formula	symmetry	case	observed	theory	result
W5Mo2N7	P-6m2	at 6 GPa	-	LAK	mean atomic volume 10 Å³ per atom
Cd3 O2 Se1	P-3m1, trigonal	-	-	WC	computed energy gap 0.0 eV
ordered Mg0.25Zn0.75O	Cm, monoclinic	-	Mg0.25Zn0.75O (alloy, P63mc): band gap 3.83 eV (film, optical absorption)	HSE06@PBE	computed lowest direct band-gap energy E_dir 3.003 eV
cubic palladium diselenide	-	-	-	RPBE	electronic density of states near the Fermi level (within about 0.4 eV) 0.563 states/eV per atom